DFT results

According to PET-OMat-S (machine-learned potential), magnesium aluminate spinel (Fd-3m, No. 227) (-4.5% uniaxial strain along [111]) has a total energy per atom referenced to zero strain of 21.34 meV atom⁻¹ and an axial stress under uniaxial loading (tensile positive) of -15.63 GPa.
According to r2SCAN+SOC, VTaC2 (R-3m, No. 166) has an average volume per atom of 10.1 A^3/atom.
At the PET-OMat-S (machine-learned potential) level, ordered In0.2Ga0.8As0.4Sb0.6 (R3m, No. 160) (-1.5% uniaxial strain along [0001]) shows an average volume per atom of 28.4 A^3/atom.
According to DD-r2SCANH, ordered Cs0.5Rb0.5NaS (P4mm, No. 99) has a computed bandgap of 4.64 eV.
At the r2SCAN meta-GGA level, bismuth dioxide (BiO2) (C2/c, No. 15) (+3% uniaxial strain along [001]) (remark: without LO-TO splitting) shows a highest phonon wavenumber at q = 0 (without LO–TO splitting) of 663 1/cm.
At the DSH+SOC level, LaLuCu2O2Se2 (P4mm, No. 99) shows a computed minimum direct energy gap of 2.506 eV.
At the DFT (PBEsol) level, Y3Mg2In (P4/mmm, No. 123) shows a bulk resistivity at room temperature of 50.7 μΩ·cm.
At the MACE-MPA-0 (machine-learned potential) level, Pb4Zr3O10 (I4/mmm, No. 139) (on the lattice of Ba4Zr3O10) shows a lowest ω_opt(Γ) (< 0 if imaginary) of -122.6 1/cm.
At the LMBJ level, Sr2SeH2 (I4/mmm) shows a me* of 0.54 m0.
At the PET-OMat-S+D3(BJ) (machine-learned potential) level, NaTaSe2 (P-6m2, No. 187) shows an isotropic average of the lattice thermal conductivity tensor at room temperature of 6.276 W/(m K), a lattice contribution to the thermal conductivity normal to the c axis at room temperature of 7.576 W/(m K), a c-axis κ_lat at room temperature of 3.677 W/(m K) and a mean phonon thermal conductivity κph at room temperature, excluding phonon-isotope scattering of 6.375 W/(m K).
According to PET-OMat-S (machine-learned potential), BaLa3Pd (I4mm, No. 107) has a B0 of 24 GPa.
According to r2SCAN meta-GGA, GaB4As3PSb (P1, No. 1) has a harmonic mean of the directional hole effective masses of 0.219 m0, a maximum phonon frequency at Γ (simulation cell) of 692.1 1/cm and a formation energy referenced to the I-4 phases of GaB4P4Sb and GaB4As4Sb of 1.764 meV atom⁻¹.
At the DFT (PBEsol) level, PtGeSi (F-43m, No. 216) shows a lowest ω_opt(Γ) (< 0 if imaginary) of 89.43 1/cm.
According to HSE06 hybrid DFT, Be4SO3 (Amm2, No. 38) has a volumetric mass density of 2.731 g/cm³, a mean nearest-neighbour distance of 1.685 Å, a cell length a of 2.887 Å, a unit cell dimension b of 6.672 Å, a lattice constant c of 7.329 Å and a mean O–neighbor distance (4 nearest neighbors) of 1.703 Å.
According to AM05, PtZn2In (I-4m2) has an average volume per atom of 15.6 A^3/atom.
At the r2SCAN+rVV10 level, ordered Sn0.5Ge0.5O2 (P-42_1m, No. 113) shows a computed bandgap of 1.89 eV.
According to DFT-LDA, Ti3MoCuNi (I4/mmm, No. 139) (remark: doubtful: it includes the strain energy of another functional's geometry) has a formation energy per atom of -0.19 eV/atom.
At the PET-OMAD-S (machine-learned potential) level, CaHg2Zn2Se5 (I-4m2, No. 119) shows an average volume per atom of 27.0 A^3/atom.
At the MACE-MPA-0 (machine-learned potential) level, MgTlO6Br (P312, No. 149) shows a Voigt–Reuss–Hill shear modulus of 41.20 GPa, a VRH-averaged elastic modulus E of 109.8 GPa, an elastic modulus C11 of 186.3 GPa, an elastic modulus C12 of 89.92 GPa, an elastic modulus C13 of 72.16 GPa and an elastic modulus C33 of 149.8 GPa.
At the DFT (PBEsol) level, TiCu2Al (Fm-3m, No. 225) (-1.6% biaxial strain in the (001) plane) shows an average volume per atom of 13.1 A^3/atom. Experimentally, unstrained TiCu2Al (Fm-3m) has a volume of 13.66 Å³/atom (diffraction).
At the DFT (PBEsol) level, ordered PbS0.4Se0.6 (I4/mmm, No. 139) shows a B0 of 56 GPa.
According to r2SCAN meta-GGA, cubic gallium arsenide (remark: without LO-TO splitting) has a highest phonon wavenumber at q = 0 (without LO–TO splitting) of 265 1/cm. As measured, it has a highest zone-centre phonon of 269 cm⁻¹ (far-infrared ellipsometry).
According to DFT (PBEsol), Ni5Ag (P4/mmm) has a density of states within about 0.2 eV of the Fermi energy of 1.501 states/eV per atom, a degree of spin polarisation around EF of -76.77 %, a Voigt–Reuss–Hill shear modulus of 81.04 GPa, a VRH-averaged elastic modulus E of 214.0 GPa, an elastic modulus C11 of 330.6 GPa and an elastic modulus C12 of 106.8 GPa.
According to HSE06 hybrid DFT, Mg3STe2 (Imm2, No. 44) has a computed minimum direct energy gap of 2.941 eV and a harmonic mean of the directional hole effective masses of 0.661 m0.